Simulation summary

* BiAlPAs (Pmm2), at 2 GPa: GGA-PBE calculated energy gap 0.00 eV
* AuNiPdSn (No. 156), (11-20) biaxial strain, ε = -1.2%: PBE+SOC calculated energy gap 0.00 eV
* MgCd2ZnO4 (No. 156), (10-10) biaxial strain, ε = -2.4%: HSE06 hybrid DFT calculated energy gap 1.48 eV
* NbTi2MoS8 (P-6m2), +0.8% uniaxial strain along [11-20]: optB88-vdW calculated energy gap 0.00 eV
* cubic diamond (C): PBEsol+SOC calculated energy gap 4.03 eV [observed: band gap 5.5 eV (diamond, 300 K)]
* Pb2Hg3Zn3S8 (No. 156): HSE06@PBE calculated energy gap 0.91 eV
* SnSi2Ge3 (No. 119), (001) biaxial strain, ε = +2%: HSE06 hybrid DFT calculated energy gap 0.60 eV
* Sc4GaN5 (No. 166), cell parameters taken from Sc4InN5: GGA-PBE calculated energy gap 0.44 eV
* TaWCSi (No. 12): GGA-PBE calculated energy gap 0.00 eV
* NaCdAsO4 (No. 62): DFT-LDA calculated energy gap 1.97 eV
* AgLiTa2O6 (Cmmm), on the lattice of NaLiTa2O6: HSE06@PBE calculated energy gap 3.53 eV
* Ga2PAs (Cm), -3% biaxial strain in the (100) plane, other dimensions held: GGA-PBEsol calculated energy gap 0.87 eV [observed: unstrained Ga2PAs (alloy, F-43m): band gap 2.0 eV (300 K)]
* SnSi4C5 (R3m): GGA-PBEsol calculated energy gap 0.97 eV
* 2H-SnS2 (P-3m1), -2.4% biaxial strain in the (0001) plane: GGA-PBEsol calculated energy gap 1.25 eV [observed: unstrained SnS2 (hexagonal, P-3m1): band gap 2.3 eV]
* Cs2RbCl3 (I4/mmm): PBE+D3(BJ) calculated energy gap 4.79 eV
* ilmenite-type AgSbO3: r2SCAN meta-GGA (remark: doubtful) calculated energy gap 0.56 eV [observed: optical gap 2.5 eV (at room temperature, by spectroscopic ellipsometry, on a pressed pellet)]
* Ta2O5 (Cm): HSE06 hybrid DFT calculated energy gap 4.58 eV [observed: Ta2O5 (phase not stated): band gap 3.9 eV]
* KCaCO3F (No. 187), (0001) biaxial strain, ε = +2%: HSE06@PBE calculated energy gap 6.12 eV
* α-cristobalite-like CO2 (No. 92): r²SCAN0 calculated energy gap 10.14 eV
* FeAlO3 (No. 155): r2SCAN meta-GGA (remark: not the ground state) calculated energy gap 0.96 eV
* PbAsO3 (No. 225), external pressure of 8 GPa: WC calculated energy gap 0.43 eV
* MgAg2Al (Fm-3m), on the lattice of MgAg2Cd: PBEsol+D3(BJ) calculated energy gap 0.00 eV
* W4Hf3Si5 (No. 8): revPBE calculated energy gap 0.00 eV
* CdGePAs (No. 160), uniaxially strained by -3% along [0001], zero transverse strain: DFT-LDA calculated energy gap 0.00 eV